| compound | symmetry | system | expt. | theory | remark | result |
|---|---|---|---|---|---|---|
| orthorhombic Ba₂InSb₂F | P2₁2₁2₁ | - | - | r2SCAN+rVV10 | - | magnetization M 0.0 μB/atom |
| (110)-oriented orthorhombic Si₃O₃N₂ surface | Ima2 | - | - | DFT (r2SCAN) | may be polar | E_surf 2.5 J/m^2 |
| (100)-oriented orthorhombic RbHf₂B₆ surface | Pbcm | - | - | DFT (r2SCAN) | - | electron work function 2.4 eV |
| orthorhombic Na₂Li₃Fe₅O₁₀ | Pna2₁ | - | - | r2SCAN+U+rVV10 | - | volume per atom 12 Å^3/atom |
| Mn2AlB | P63/mmc | - | - | DFT (r2SCAN) | - | largest site-resolved magnetic moment 2.66 Bohr magnetons; volume magnetization μ0M 0.00 T; magnitude of the spin polarization at the Fermi level 0.00 %; energy by which FM order is favored over the best competing order -7 meV per magnetic atom |
| hexagonal V₁₄N₁₅ | P6̄m2 | - | - | DFT (r2SCAN) | - | formation energy -1.2 eV per atom |
| triclinic RbBa₁₆V₇I₄₈ | P1̄ | - | - | r2SCAN+U+rVV10 | - | G-modulus 9 GPa; modulus of elasticity in tension 23 GPa |
| monoclinic Si₃₅C₃₇ | Pm | - | - | hybrid DFT (HSE06) | - | volume per atom 10 Å^3/atom |
| (025)-oriented monoclinic Pb₃Cd₂S₃F₄ surface | C2 | - | - | DFT (r2SCAN) | - | E_surf 0.4 J/m^2 |
| Li2CaZr2N4 | R-3m | - | - | DFT (r2SCAN) | - | formation energy -1.5 eV per atom |
| rhombohedral LaPaO₄ | R3̄m | - | - | DFT (r2SCAN) | - | volume per atom 14 Å^3/atom |
| wurtzite AlSb | - | - | - | the study of doping limits (r2SCAN+rVV10, against HSE06's band edges) | - | p-type doping limit above the VBM -0.72 eV; n-type doping limit below the conduction band minimum -0.01 eV |
| 1T-Ta₂CS₂ | - | - | - | r2SCAN+rVV10 | - | ρ 9.08 g cm⁻³; energy above the lowest-energy combination of other phases 14 meV per atom; cohesive energy 7.19 eV per atom; N(EF) 0.26 per eV per atom |
| tetragonal CaY₂S₂F₄ | I4/mmm | - | - | PBEsol-1/2 | - | PBEsol-1/2 band gap indirectness (E_dir − Eg) 0.00 eV |
| X2-Lu2SiO5 | C2/c | - | optical gap = 6.6 eV (8 K) | DFT (r2SCAN) | - | computed energy gap 5.0 eV |
| ZrOS | P213 | - | - | DFT (r2SCAN) | - | formation energy -2.8 eV per atom |
| monoclinic Ti₅Ru₁₀Sn₂Si₃ | C2/m | - | - | r2SCAN+rVV10 | - | magnetization M 0.0 μB/atom |
| monoclinic MgHfZr₄N₆ | C2/m | - | - | DFT (r2SCAN) | - | formation energy -1.8 eV per atom |
| CaF2-type NiSi₂ | - | - | - | DFT (r2SCAN) | - | G-modulus 58.2 GPa; modulus of elasticity in tension 156 GPa |
| tetragonal CaPt₈ | I4/mmm | - | - | DFT (r2SCAN) | - | bulk modulus B0 215 GPa |
| monoclinic Li₂Ca₆Mg₃ZrS₁₂ | C2/m | - | - | DFT (r2SCAN) | - | magnetization M 0.0 μB/atom |
| CdSiN2 | Pna21 | - | - | DFT (r2SCAN) | - | ρ 5.90 g cm⁻³; energy above the lowest-energy combination of other phases 17 meV per atom; cohesive energy 4.56 eV per atom |
| SrTaO3 | Pnma | (100) surface | - | DFT (r2SCAN) | - | electron work function 3.2 eV |
| orthorhombic Mg(OH)F | Pnma | - | volume = 9.10 Å³/atom (diffraction) | DFT (r2SCAN) | - | volume per atom 9 Å^3/atom |
| rhombohedral YAl₃C₃ | R3m | - | - | DFT (r2SCAN) | - | ρ 3.88 g cm⁻³; energy above the lowest-energy combination of other phases 28 meV per atom; cohesive energy 5.80 eV per atom |
| Mg2CdSe3 | P-3m1 | - | - | DFT (r2SCAN) | - | magnetization M 0.0 μB/atom |
| (301)-oriented monoclinic Y₁₀Ga₂TeS₇ surface | Pm | - | - | DFT (r2SCAN) | on the second side of (301), N next to Y, H to Ga and Y | energy barrier for NH₃ dissociation from the molecularly adsorbed state (r²SCAN) 0.83 eV; ETS(NH₃ dissociation, r²SCAN) -0.18 eV; r2SCAN energy of NH₃ fragments coadsorbed on neighboring sites -1.14 eV |
| LiZn3S3Cl | Pmn21 | - | - | r2SCAN+rVV10 | - | formation energy -1.2 eV per atom |
| Na2PdPtCuAg | Cm | (001) surface | - | DFT (r2SCAN) | on the second side of (001), O next to Ag and Na, H to Pt | energy barrier for H₂O dissociation from the molecularly adsorbed state (r²SCAN) 0.50 eV; r2SCAN energy of H₂O fragments coadsorbed on neighboring sites -0.98 eV; ETS(H₂O dissociation, r²SCAN) -0.19 eV |
| Rb2CuVTe2Se2 | C2/c | - | - | r2SCAN+rVV10 | - | volume per atom 32 Å^3/atom |
| trigonal SiC | P3̄m1 | - | SiC (phase not stated): bulk modulus = 214 GPa (ceramic, armour-grade tile, density 3.155 g/cm3, ultrasonic) | DFT (r2SCAN) | - | bulk modulus B0 215 GPa |
| (100)-oriented orthorhombic Zr₂IrAu₃ surface | Amm2 | slab: large | - | learned potential, on a structure that it relaxed and DFT didn't | - | CO adsorption energy from a machine learning potential (structure relaxed with that potential, not DFT) -1.74 eV |